Simulation summary

MgBaTe2O7 (Ama2) by HSE06+D3 => magnetic moment per atom 0.00 Bohr magnetons per atom
CrZr48Si15 (P1) by DFT-LDA => mass density 6.46 g/cc, energy above the convex hull of competing phases 37 meV/atom, N(EF) 0.99 per eV per atom
hafnium trisulphide (P21/m) by HSE06+D3 => atomic volume 19.6 Å³/atom
Al6Co5 (Immm), (101)-oriented surface, ISPIN = 1 by GGA-PBEsol => γ_surf 2.45 J/m²
In3Cu3O8 (P21/c) by r²SCAN => highest magnetic moment on any atom 0.55 μ_B, spontaneous magnetization 0.00 T, energetic preference for ferromagnetism over the lowest-lying alternative ordering -33 meV per magnetic atom
copper diselenide (Pnnm), (101)-oriented surface by r²SCAN => E_vac − EF 5.25 eV
Sn2FeLa6 (P-62m) by r²SCAN => formation energy -0.47 eV per atom
NaTmS2 (R-3m) by HSE (remark: 4f levels left out) => theoretical smallest valence-to-conduction band separation at the same k-point 4.23 eV, theoretical electronic band gap Eg with SOC included 3.17 eV
CaCrTiP3O12 (R3c) by r2SCAN+U => magnetic moment per atom 0.00 Bohr magnetons per atom
ErSi (Pnma) by r²SCAN => bulk modulus B 99 GPa
La3ScO6 (R-3) by HSE => theoretical smallest valence-to-conduction band separation at the same k-point 5.64 eV, theoretical electronic band gap Eg with SOC included 5.62 eV
perovskite holmium manganite by HSE (remark: 4f levels left out) => theoretical electronic band gap 2.63 eV; vs measured: HoMnO3 (P63cm): optical gap 1.35 eV (powder, absorption edge)
AuAg3S2 (R-3m) by r²SCAN => magnetic moment per atom 0.00 Bohr magnetons per atom
Mn3Fe (Pmmm), (110) surface by RPBE (remark: relaxed again into space group P4/mmm) => E_ads(O) from RPBE -1.15 eV, E_ads(C) from RPBE 1.40 eV, difference in energy of adsorption (C minus O) at the GGA-RPBE level 2.55 eV
AlPd5Ge (P4/mmm), (112)-oriented surface by r²SCAN (remark: on (112), nearest to Pd) => dissociation barrier of adsorbed H2S (r2SCAN) 0.09 eV, transition-state (TS) energy for H2S splitting at the r2SCAN level -0.74 eV, r2SCAN dissociative adsorption energy of H2S (adjacent fragments) -1.38 eV
Sc2LiO3 (Cmmm) by r²SCAN => elongation of the equilibrium crystal habit 1.04, Wulff shape flatness 1.023, ⟨γ⟩_Wulff 1.15 J/m², formation energy at a particle size of 5 nm -3.108 eV per atom, equilibrium crystal shape (ECS) sphericity Ψ 0.85